First-principles data

HISS run on Ni₅Ta (space group Cmmm) (remark: without LO-TO splitting) finished: highest Γ-point phonon frequency = 274 cm-1
PBEsol run on VW₂C₃ (space group Cm) (remark: without LO-TO splitting) finished: highest Γ-point phonon frequency = 736 cm-1
PBEsol run on AlNiCaSi₂ (space group I-4m2) (remark: without LO-TO splitting) finished: highest Γ-point phonon frequency = 436 cm-1
PBEsol run on NiZn₃Ru₄P₄ (space group P-43m) (remark: without LO-TO splitting) finished: highest Γ-point phonon frequency = 398 cm-1
PBEsol run on Nb₃Ti (space group Fm-3m) (remark: without LO-TO splitting) finished: highest Γ-point phonon frequency = 220 cm-1
HSE06 run on ordered Cd₀.₅Zn₀.₅SiAs₂ (space group I-4), (100)-plane biaxial strain: +1% (remark: without LO-TO splitting) finished: highest Γ-point phonon frequency = 395 cm-1
PET-OMat-S (machine-learned potential) run on In₅PdCa (space group P4/mmm) (remark: without LO-TO splitting) finished: highest Γ-point phonon frequency = 179 cm-1
PBEsol run on CuNiRuNb (space group Pmmm) (remark: without LO-TO splitting) finished: highest Γ-point phonon frequency = 259 cm-1
PBEsol run on HfZnCu₂S₄ (space group I-42m), (001)-plane biaxial strain: +0.8% (remark: without LO-TO splitting) finished: highest Γ-point phonon frequency = 366 cm-1
PBEsol run on VCuRh₂ (space group Fm-3m), in the unit cell of Rh₂CuPb (remark: without LO-TO splitting) finished: highest Γ-point phonon frequency = 157 cm-1
r2SCAN run on NaS (space group P-1), on the lattice of NaSe (remark: without LO-TO splitting) finished: highest Γ-point phonon frequency = 445 cm-1; vs lab value: unstrained NaS (P63/mmc): highest zone-centre phonon = 450 cm⁻¹ (powder, Raman)
SevenNet-l3i5 (machine-learned potential) run on HgSn₃Pb₂Se₆ (space group Cm) (remark: without LO-TO splitting) finished: highest Γ-point phonon frequency = 150 cm-1
EAM (force field) run on CuAg₂Mg (space group I4/mmm) (remark: without LO-TO splitting) finished: highest Γ-point phonon frequency = 317 cm-1
PBEsol run on Al₃BAs₃Sb (space group P3m1) (remark: doubtful: differences from other cells or methods may come from unequal k-meshes, smearings or other settings; without LO-TO splitting) finished: highest Γ-point phonon frequency = 536 cm-1
HSE06 run on In3BN2P2 (space group P3m1) (remark: without LO-TO splitting) finished: highest Γ-point phonon frequency = 941 cm-1
GFN1-xTB (tight binding) run on cubic BAs (space group F-43m), +1.6% uniaxial strain along [110] (remark: without LO-TO splitting) finished: highest Γ-point phonon frequency = 701 cm-1; vs lab value: unstrained BAs (zinc blende, F-43m): highest zone-centre phonon = 698 cm⁻¹ (single crystal, 294 K, Raman spectroscopy)
PBEsol run on WVNb (space group P-3m1), shear strain of +3.6% between the [0001] and [1-100] directions (remark: without LO-TO splitting) finished: highest Γ-point phonon frequency = 275 cm-1
r2SCAN run on ordered TlAuSe₁.₅S₀.₅ (space group Amm2) (remark: without LO-TO splitting) finished: highest Γ-point phonon frequency = 305 cm-1
r2SCAN run on Hg₇S₂Se₂Te₃ (space group C2/m) (remark: without LO-TO splitting) finished: highest Γ-point phonon frequency = 188 cm-1
PBEsol run on Ge₅Si (space group I-4m2) (remark: without LO-TO splitting) finished: highest Γ-point phonon frequency = 390 cm-1
PET-MAD-S 1.6 (machine-learned potential) run on GaVO₄ (gallium vanadate) (space group I4₁/a) (remark: without LO-TO splitting) finished: highest Γ-point phonon frequency = 864 cm-1
MACE-MPA-0 (machine-learned potential) run on CdSbP (space group C2), ε_[100] = +1.5%, uniaxial (remark: without LO-TO splitting) finished: highest Γ-point phonon frequency = 351 cm-1
PBEsol run on Zn₃BeTe₄ (space group P-4m2), (100)-plane biaxial strain: -2.4% (remark: without LO-TO splitting) finished: highest Γ-point phonon frequency = 470 cm-1
rVV10 run on α-arsenic selenide, ε_[001] = -2%, uniaxial (remark: without LO-TO splitting) finished: highest Γ-point phonon frequency = 258 cm-1
PBEsol run on InCdNO (space group Pmc2₁), in the unit cell of ZnInNO (remark: without LO-TO splitting) finished: highest Γ-point phonon frequency = 679 cm-1
r2SCAN run on Cu₃SrO₄ (space group Cmmm), ε_[010] = -0.5%, uniaxial (remark: without LO-TO splitting) finished: highest Γ-point phonon frequency = 608 cm-1
rVV10 run on H₃SBr (space group R3m), ε_[1-100] = -1.5%, uniaxial (remark: without LO-TO splitting) finished: highest Γ-point phonon frequency = 2125 cm-1
PBEsol run on BAsO₄ (boron arsenate) (space group F-43m), in the unit cell of BNbO₄ (remark: without LO-TO splitting) finished: highest Γ-point phonon frequency = 902 cm-1
MACE-MPA-0 (machine-learned potential) run on La2Mn2O3Te2 (space group I4/mmm), -0.8% biaxial strain in the (100) plane (remark: without LO-TO splitting) finished: highest Γ-point phonon frequency = 462 cm-1
r2SCAN run on VTlBa₂O₆ (space group Fm-3m) (remark: without LO-TO splitting) finished: highest Γ-point phonon frequency = 750 cm-1
PET-MAD-S 1.6 (machine-learned potential) run on In₂B₂P₃Sb (space group R3m) (remark: without LO-TO splitting) finished: highest Γ-point phonon frequency = 739 cm-1
PBEsol run on NiB₂ (space group Pmmn) (remark: without LO-TO splitting) finished: highest Γ-point phonon frequency = 885 cm-1